Q: What does v2-sregTM give for rhombohedral iron monoaluminide (FeAl) in R-3m, #166 (remark: not the ground state)?
A: The average DOS within approximately ±0.2 eV of the Fermi level is 0.501 states/eV per atom, the Fermi velocity averaged over the Fermi surface is 4.941 10⁵ m/s, the spin polarization P close to the Fermi level is -36.15 % and the largest local magnetic moment (spin contribution) is 2.179 Bohr magnetons.
As measured, FeAl (Pm-3m) has an ordered moment of 0 μB (for Fe).

Q: What does HSE06 hybrid DFT give for cubic Ni<sub>4</sub>CuSe<sub>8</sub> in F-43m, #216?
A: The computed energy band gap is 0.0 eV.

Task: estimate the DFT (PBEsol) result for trigonal Sr<sub>2</sub>CdH<sub>6</sub> in P-3m1, #164.
Answer: elastic tensor component C<sub>13</sub> 28.59 GPa, elastic tensor component C<sub>33</sub> 96.28 GPa, elastic tensor component C<sub>44</sub> 41.03 GPa, ν<sub>VRH</sub> 0.215, speed of sound (longitudinal, polycrystalline) 4.701 km s⁻¹ and v<sub>t</sub> (polycrystal) 2.832 km s⁻¹

Q: What does r2SCAN meta-GGA give for tetragonal Y<sub>2</sub>BiO<sub>2</sub> in I4/mmm, #139 (at 7.5 GPa)?
A: The average volume per atom is 19 A^3/atom.

Q: What does r2SCAN meta-GGA give for YGaB2O6 in R-3?
A: The average volume per atom is 10 A^3/atom.

Task: estimate the r2SCAN meta-GGA result for monoclinic Ga<sub>2</sub>Al<sub>8</sub>P<sub>4</sub>Sb<sub>5</sub>As in C2, #5 (+2% biaxial strain in the (001) plane, other dimensions held).
Answer: m<sub>e</sub>* 0.18 m0

Q: What does HSE06 hybrid DFT give for monoclinic Mn<sub>4</sub>Hg<sub>2</sub>SeTe<sub>5</sub> in Cm, #8 (on the lattice of Cd4Hg2SeTe5)?
A: The largest local magnetic moment (spin contribution) is 4.581 Bohr magnetons.

Q: What does WC give for tetragonal Sr<sub>2</sub>CrTaO<sub>6</sub> in P4/mbm, #127 (spins ferromagnetic) (remark: doubtful: it includes the strain energy of another functional's geometry)?
A: The formation energy per atom is -3.0 eV/atom.

Task: estimate the DFT-LDA result for Mn4Fe2GeSi in P-4m2 (-3.6% biaxial strain in the (001) plane).
Answer: average DOS within approximately ±0.2 eV of the Fermi level 0.619 states/eV per atom, spin polarization P close to the Fermi level 49.67 % and largest local magnetic moment (spin contribution) 2.132 Bohr magnetons

Q: What does r2SCAN meta-GGA give for tetragonal YRh<sub>2</sub>GaGe in P4/nmm, #129?
A: The average DOS within approximately ±0.2 eV of the Fermi level is 0.585 states/eV per atom, the shear modulus (VRH average) is 39.05 GPa, the Young's modulus (Voigt–Reuss–Hill average) is 107.7 GPa, the elastic tensor component C<sub>11</sub> is 186.1 GPa, the elastic tensor component C<sub>12</sub> is 124.8 GPa and the elastic tensor component C<sub>13</sub> is 130.5 GPa.

Task: estimate the BEEF-vdW result for tetragonal Dy-Cu-Sn compound DyCu2Sn2 in I4/mmm.
Answer: magnetic moment per atom 0.9 Bohr magnetons per atom

Q: What does r2SCAN+D3(BJ) give for triclinic H<sub>3</sub>Se<sub>2</sub> in P1, #1 (remark: doubtful)?
A: The hole conductivity effective mass (directional harmonic mean) is 1.989 m0.

Task: estimate the HSE06 hybrid DFT result for Hf4Fe4Cu2Rh2AlIn3 in Fmm2 (+0.5% biaxial strain in the (001) plane).
Answer: computed energy band gap 0.0 eV

Q: What does PET-OMat-S (machine-learned potential) give for Sn3Pb3STe5 in Cm?
A: The average volume per atom is 33 A^3/atom.

Q: What does HSE06 hybrid DFT give for AlIn in Pmmn?
A: The computed energy band gap is 0.0 eV.

Q: What does DFT (PBEsol) give for tetragonal HfCr<sub>2</sub>In in P4/mmm, #123 (remark: not the ground state)?
A: The elastic tensor component C<sub>44</sub> is 82.33 GPa, the largest local magnetic moment (spin contribution) is 2.192 Bohr magnetons, the ν<sub>VRH</sub> is 0.290, the speed of sound (longitudinal, polycrystalline) is 4.477 km s⁻¹, the v<sub>t</sub> (polycrystal) is 2.436 km s⁻¹ and the θ<sub>D</sub> from elastic constants is 318.9 K.

Task: estimate the DFT (PBEsol) result for monoclinic Cu<sub>2</sub>CdSiS<sub>2</sub>Se<sub>2</sub> in C2, #5.
Answer: hole conductivity effective mass (directional harmonic mean) 0.331 m0, shear modulus (VRH average) 28.10 GPa, Young's modulus (Voigt–Reuss–Hill average) 75.18 GPa, ν<sub>VRH</sub> 0.338 and speed of sound (longitudinal, polycrystalline) 4.776 km s⁻¹

Task: estimate the HSE06 hybrid DFT result for cubic YN<sub>2</sub> in Fm-3m, #225.
Answer: computed energy band gap 0.0 eV

Task: estimate the r2SCAN meta-GGA result for monoclinic CaPbCu<sub>4</sub>O<sub>6</sub> in P2<sub>1</sub>/m, #11 (remark: doubtful: the k-mesh, or the interpolation on it, may be too coarse).
Answer: shear modulus (VRH average) 23.91 GPa and Young's modulus (Voigt–Reuss–Hill average) 64.19 GPa

Task: estimate the DFT (PBEsol) result for orthorhombic CdZnSe<sub>2</sub> in Amm2, #38.
Answer: R(589 nm) 33.89 %, RI at 589 nm 3.711, Im(ñ) at 589 nm 0.509, RI at 193 nm 1.767 and Im(ñ) at 193 nm 2.335

Task: estimate the PBEsol+DMFT result for monoclinic Cr<sub>3</sub>WTi<sub>2</sub>C<sub>6</sub> in C2/m, #12 (-3% uniaxial strain along [010]).
Answer: computed energy band gap 0.0 eV

Task: estimate the DFT (PBEsol) result for monoclinic Ca<sub>2</sub>Cu<sub>3</sub>PdGe<sub>2</sub>P<sub>2</sub> in C2, #5 (+0.8% biaxial strain in the (001) plane).
Answer: average volume per atom 16 A^3/atom

Task: estimate the rSCAN result for Mo2TiSi2C5 in P3m1.
Answer: computed energy band gap 0.0 eV

Task: estimate the vdW-DF3-opt2 result for rhombohedral K<sub>2</sub>NaYCl<sub>6</sub> in R-3, #148.
Answer: computed E<sub>g</sub> (direct) 5.141 eV

Q: What does DFT (PBEsol) give for cubic perovskite BaFeO<sub>3</sub> (+2.4% uniaxial strain along [001])?
A: The average DOS within approximately ±0.2 eV of the Fermi level is 0.224 states/eV per atom, the spin polarization P close to the Fermi level is -16.66 %, the largest local magnetic moment (spin contribution) is 2.727 Bohr magnetons, the strain energy per atom is 3.963 meV atom⁻¹ and the σ<sub>uniaxial</sub> (tensile > 0) is 4.306 GPa.

Q: What does AM05 give for tetragonal B<sub>2</sub>CO in I-42d, #122?
A: The hole conductivity effective mass (directional harmonic mean) is 0.681 m0.

Q: What does r2SCAN meta-GGA give for rhombohedral Sn<sub>6</sub>GeSi<sub>3</sub> in R3m, #160?
A: The lattice constant a is 4.339 angstrom, the c-axis lattice parameter is 53.55 angstrom, the ρ<sub>calc</sub> is 4.960 g/cm3, the ⟨d<sub>NN</sub>⟩ is 2.609 angstrom, the shortest Si nearest-neighbour distance is 2.408 angstrom and the distance from silicon to the furthest atom in its first coordination sphere is 2.641 angstrom.

Q: What does r2SCAN meta-GGA give for Pb2Zn2KRb3 in Pm (-2.25% biaxial strain in the (001) plane)?
A: The distance from zinc to the furthest atom in its first coordination sphere is 2.656 angstrom and the (001) out-of-plane strain is 3.204 %.

Task: estimate the MACE-MPA-0 (machine-learned potential) result for cubic VMnFeAl in F-43m, #216.
Answer: softest optical mode frequency at q = 0 (negative if unstable) 211.0 cm⁻¹

Q: What does r2SCAN meta-GGA give for La2Ir3RhGe4 in P-4m2 (remark: doubtful: the k-mesh, or the interpolation on it, may be too coarse)?
A: The average DOS within approximately ±0.2 eV of the Fermi level is 0.533 states/eV per atom.

Task: estimate the SevenNet-0 (machine-learned potential) result for hexagonal Ba<sub>3</sub>Mg<sub>3</sub>In<sub>2</sub>Ga in P-62m, #189 (+1% biaxial strain in the (11-20) plane).
Answer: average volume per atom 33 A^3/atom

Q: What does HSE06 hybrid DFT give for YScZn6 in P4/mmm?
A: The average DOS within approximately ±0.2 eV of the Fermi level is 0.594 states/eV per atom.